r²SCAN predicts that Sc2MgIn [Pmmm] has a ⟨V_Bader⟩(Sc) of 15.9 Å^3, a ⟨V_Bader⟩(Mg) of 20.2 Å^3 and a ⟨V_Bader⟩(In) of 37.1 Å^3.
HSE06 predicts that Na3BiO(OH)4·2H2O [P-1, #2] has a theoretical bandgap energy of 5.41 eV.
r2SCAN shifted to the HSE06 gap predicts that α-quartz-type GaAsO4 [P3121] has a direct absorption onset at α = 1 μm⁻¹ of 5.83 eV, a theoretical absorption onset relative to the band gap of 0.42 eV, a direct absorption onset at α = 10 μm⁻¹ of 6.17 eV, an optical absorption coefficient for vertical transitions at a wavelength of 589 nm of 0.00 per μm and an ideal solar cell efficiency η (thickness L = 0.5 μm, direct absorption) of 0.0 %.
Experiment gives MgNa2O8P2Sr (P21/c) a volume of 11.61 Å³/atom (diffraction). r²SCAN predicts that MgNa2O8P2Sr [P21/c, #14] has a volume per atom of 11.6 Å³ per atom.